DFT results

At the GGA-PBEsol level, rock-salt yttrium antimonide (110) (space group Fm-3m) (film thickness 6.5 Å) shows a work function Φ of 4.0 eV.
According to WC, L12 LuGa3 has a density of electronic states g(E) within roughly 0.2 eV on either side of the Fermi level of 0.384 states/eV per atom and an avg. Fermi velocity v_F of 7.974 10⁵ m/s.
According to PET-OMat-S (machine-learned potential), neutral interstitial cadmium (Cd(i)) in Mg5Cd (space group C2/m) (supercell of 36 atoms, under magnesium-rich conditions) has an E_f of 1.8 eV.
According to PBE+D3(BJ), copper antimony disulfide (space group Pnma) (remark: doubtful: it includes the strain energy of another functional's geometry) has a heat of formation of -0.3 eV atom⁻¹. Experiment gives it a formation enthalpy of -0.3288 eV/atom (powder, 298 K, EMF with a Cu+ solid electrolyte).
According to GGA-PBE, a neutral scandium-on-indium antisite (Sc(In)) in Sc2InN3 (space group P-3m1) (vs. pure elements, 36 atoms/cell) has an E_f of -4.3 eV.
At the GGA-PBEsol level, gamma-molybdenum monocarbide (11-20) (film thickness 8.8 Å) shows a density of electronic states g(E) within roughly 0.2 eV on either side of the Fermi level of 0.472 states/eV per atom.
At the GGA-PBEsol level, Ge2TeSe (space group R3m) shows a frequency of the lowest Γ-point optical mode (negative values denote imaginary frequencies) of 52.04 cm⁻¹.
At the GGA-PBEsol level, B2 MnRh (110) (film thickness 16.9 Å) shows a density of electronic states g(E) within roughly 0.2 eV on either side of the Fermi level of 0.938 states/eV per atom, a spin polarization near E_F of 53.75 % and a highest spin moment of any atom of 3.725 μB.
At the SevenNet-0 (machine-learned potential) level, WCrSi4 (space group Cmmm) shows a heat of formation of -0.4 eV atom⁻¹.
According to MACE-MPA-0 (machine-learned potential), a neutral Ga-on-As antisite (next to 1 Al and 3 In) in In2GaAlAs4 (space group R3m) (32-atom cell, from the pure elements) has an E_f of 1.4 eV.
At the GGA-PBE level, ReSTe (space group F-43m) shows an average volume per atom of 22 Å3/atom. Measurements on it find a volume of 21.19 Å³/atom (diffraction).
According to GGA-PBE, a lead-for-indium substitution (Pb(In)) in Al3In (space group R-3m) (-1.5% (111) epitaxial strain, dopant fraction 1/9) has a density of electronic states g(E) within roughly 0.4 eV on either side of the Fermi level of 0.438 states/eV per atom.